DFT results

When LiH (Fm-3m) is measured, the bulk modulus is 33.6 GPa (polycrystal, 298 K, isothermal, 7Li isotope, Murnaghan fit, static compression). When LiH (space group Fm-3m) is calculated with LAK, the bulk modulus K is 35 GPa. When SmVO3 (space group P21/c) is calculated with r2SCAN+U, the bulk modulus K is 195 GPa. When MnFe2Al3 (space group Pmmm) is calculated with r2SCAN, the bulk modulus K is 126 GPa. We ran r2SCAN on Hf2CoGe2 (space group C2/m) and found that its bulk modulus K is 160 GPa. When IrMoSe4 (space group P1) is calculated with r2SCAN+rVV10, the bulk modulus K is 48 GPa. We ran r2SCAN on La2MnGe4 (space group Amm2) and found that its bulk modulus K is 70 GPa. We ran r2SCAN on Sc2Ni6B (space group Fm-3m) and found that its bulk modulus K is 176 GPa. As measured, GeTe (R3m) has a bulk modulus of 38.7 GPa (rhombohedral, ceramic, 300 K, derived from ultrasonic sound velocities). When α-germanium monotelluride is calculated with optB88-vdW, Reuss's bound, as under hydrostatic pressure, the bulk modulus K is 30 GPa. When MgTiNiRh (space group F-43m) is calculated with r2SCAN, the bulk modulus K is 153 GPa.